| compound | symmetry | system | theory | remark | result | observed |
|---|---|---|---|---|---|---|
| Cd8Se3STe4 | P3m1 | - | SevenNet-0 (machine-learned potential) | - | elastic constant C44 8.94 GPa; highest zone-centre vibration of the computed cell 228.4 cm⁻¹; energy of mixing from Cd2SeTe and Cd2STe in the P3m1 structure -0.829 meV/atom; Poisson's ratio (Hill average) 0.381; longitudinal speed of sound in a polycrystal 3.034 km/s; transverse speed of sound in a polycrystal 1.329 km/s | - |
| AlH3 | Fd-3m | - | PBE+D3 | - | bulk modulus 34 GPa | AlH3 (R-3c): bulk modulus 40 GPa (synchrotron powder XRD under pressure) |
| PdNiSn2 | Pmn21 | - | DFT (PBE) | doubtful: it includes the strain energy of another functional's geometry | formation energy -0.17 eV per atom | - |
| β-silicon carbide | - | - | DFT (PBE) | - | calculated smallest direct gap 4.527 eV | smallest direct gap 6.0 eV (3C, 298 K) |
| hexagonal GeSb2Te4 | R-3m | (10-11) surface, 11.2 Å film | DFT (PBE) | - | surface energy 0.21 J/m² | - |
| Ba3CdFe2O6 | C2/m | - | DFT (r2SCAN) | doubtful | density of states within about 0.4 eV of the Fermi level 0.144 states/eV per atom; spin polarisation near the Fermi level -0.32 % | - |
| TiTaSi4 | P2/c | (001) surface, 6.2 Å film | PET-OMAD-S (machine-learned potential) | - | surface energy 2.62 J/m² | - |
| Mo2S3Se | Pmn21 | neutral S vacancy (site 3 of 3), 24-atom cell, from the pure elements | PBE+D3(BJ) | - | formation energy 3.43 eV | - |
| B2 CoFe | Pm-3m | - | DFT (PBEsol) | - | lattice constant a 2.799 Å; density 8.691 g/cm³; mean distance to the nearest neighbour 2.424 Å; shortest distance between two atoms 2.424 Å | a = 2.856 Å (wairauite), density 8.23 g/cm³ (wairauite, calculated from X-ray cell) |
| SnBiSbTe4 | R3m | two-dimensional crystal, 1 layer | DFT-LDA | - | ionization energy 5.30 eV | - |
| ordered Ga0.5Al0.5B2N3 | Cm | Pb_Al center, 1 in 6 | DFT-LDA | - | calculated widest gap near the Fermi level 1.955 eV; calculated gap between filled and empty levels 0.201 eV | - |
| PbSiGe2 | P3m1 | (11-20) surface, 4.2 Å film | DFT (PBE) | doubtful | density of states within about 0.2 eV of the Fermi level 0.297 states/eV per atom | - |